ZrPd2 [I4/mmm], on the lattice of TiPd2 by r2SCAN -> DOS near E_F (about ±0.2 eV) 0.546 states/eV per atom
Zn3Sn2SiP6 [C2], on the lattice of Zn3SiGe2P6 by r2SCAN+rVV10 -> calculated E_g^dir 1.240 eV
Zr-Ni compound ZrNi5 [Cmmm, orthorhombic], [010] axis strained uniaxially by +0.8% by r2SCAN (remark: without LO-TO splitting) -> top zone-centre optical mode 261 cm-1
TiMo3S2Se6 [P3m1], -4.5% biaxial strain in the (0001) plane by r2SCAN+D3(BJ) -> ε_⊥ (normal to the (0001) plane) 2.026 %
CNNbZr [Pmm2, orthorhombic] by HSE06 -> calculated electronic band gap 0.00 eV
Br6CsSbZn [P312, trigonal] by LDA -> calculated electronic band gap 2.86 eV
NbWS3Se [P3m1] by r2SCAN+rVV10 (remark: doubtful: it includes the strain energy of another functional's geometry) -> formation enthalpy -0.99 eV per atom
CN2Ta2W [Cm, monoclinic] by WC -> DOS near E_F (about ±0.2 eV) 0.082 states/eV per atom
cadmium lead tin sulfide Cd3PbSn2S6 [Pm, monoclinic] by PBEsol -> volume 22.0 Å3/atom
magnesium beryllium selenide Mg7BeSe8 [P3m1, trigonal] by PBEsol -> volume 24.8 Å3/atom
AgO (silver(II) oxide) [P42/mmc, tetragonal] by MACE-MPA-0 (machine-learned potential) -> volume 14.9 Å3/atom; vs experiment: AgO (C2/c): volume 13.33 Å³/atom (diffraction)
Cl2Se2Th [C2/m, monoclinic], +3% biaxial strain in (001), no Poisson relaxation by HSE06+D3(BJ) -> wavenumber of the lowest-lying optical phonon at the Brillouin zone centre (negative if imaginary) 28.99 cm-1
Fe4Pt5 [I4/mmm] by HSE06 -> magnetic moment per atom 1.78 μ_B/atom
calcium tin oxide Ca6SnO8 [Fm-3m, cubic] by PET-OMAD-S (machine-learned potential) -> B_0 104 GPa
Ta-W compound Ta2W [P4/nmm, tetragonal] by HSE06 -> wavenumber of the lowest-lying optical phonon at the Brillouin zone centre (negative if imaginary) 76.81 cm-1
calcium indium germanide Ca3In2Ge [Cmmm, orthorhombic] by HSE06 -> wavenumber of the lowest-lying optical phonon at the Brillouin zone centre (negative if imaginary) 58.12 cm-1
In-Sn compound In7Sn2 [P-31m, trigonal], under biaxial strain of +1.6% in the (11-20) plane by AM05 -> DOS near E_F (about ±0.2 eV) 0.449 states/eV per atom, E_strain 3.149 meV atom⁻¹, mean in-plane stress σ_∥ (positive = tensile) 1.290 GPa
TiHfNbIr [F-43m] by PBEsol -> wavenumber of the lowest-lying optical phonon at the Brillouin zone centre (negative if imaginary) 145.7 cm-1, electron-phonon coupling constant λ 0.557, electron MFP at 300 K 4.105 nm
GaP (gallium phosphide) [I4mm, tetragonal] by PBEsol -> volume 17.7 Å3/atom; vs experiment: GaP (F-43m): volume 20.24 Å³/atom (diffraction)
rhombohedral barium bismuthate, under biaxial strain of +1.5% in the (11-20) plane by PBEsol -> volume 16.5 Å3/atom; vs experiment: unstrained BaBiO3 (R-3): volume 16.58 Å³/atom (diffraction)
W-Ru-Ir compound WRu2Ir [P4/mmm, tetragonal] by r2SCAN -> electron-phonon resistivity at 300 K 11.7 μΩ·cm
Mo-Pt-Cu compound Mo2PtCu [Pmm2, orthorhombic] by LAK (remark: doubtful: it includes the strain energy of another functional's geometry) -> formation enthalpy -0.05 eV per atom
Al2InS2Se [C2/m, monoclinic] by PET-OMat-S+D3(BJ) (machine-learned potential) -> formation enthalpy -0.72 eV per atom
sodium silver fluoride NaAgF6 [R-3m, rhombohedral], 1.5 GPa by M06 -> calculated electronic band gap 4.16 eV